Calculated properties

Crystal & Space group & Case & experimental value & Functional & Average volume per atom [Å³ per atom] \\
\hline
potassium praseodymium oxide KPrO$_2$ & #166 & - & volume 17.83 Å³/atom (diffraction) & GGA-PBEsol & 17.1 \\
intermetallic Ti$_2$Ag & #139 & +1.5% uniaxial strain along [100] & - & EAM (force field) & 18.0 \\
Ba$_2$Mn$_2$Rh$_2$As$_3$P & #5 & at 4.5 GPa & - & PET-MAD-S 1.6 (machine-learned potential) & 19.5 \\
C$_4$H$_{12}$Br$_6$O$_4$Ta$_2$ & #2 & at 0.5 GPa & C4H12Br6O4Ta2 (P-1) at ambient pressure: volume 14.38 Å³/atom (100 K, diffraction) & rVV10 & 14.2 \\
AgCuSO$_4$ & #82 & - & - & rVV10 & 13.7 \\
germanium(IV) oxide (GeO$_2$) & #14 & - & GeO2 (P42/mnm): volume 9.26 Å³/atom (diffraction) & r²SCAN & 14.1 \\
intermetallic CoNi$_5$Al$_2$ & #139 & - & - & PET-OMat-S (machine-learned potential) & 11.3 \\
calcium bismuth zirconium oxide CaBi$_2$ZrO$_6$ & #187 & - & - & SevenNet-l3i5 (machine-learned potential) & 16.2 \\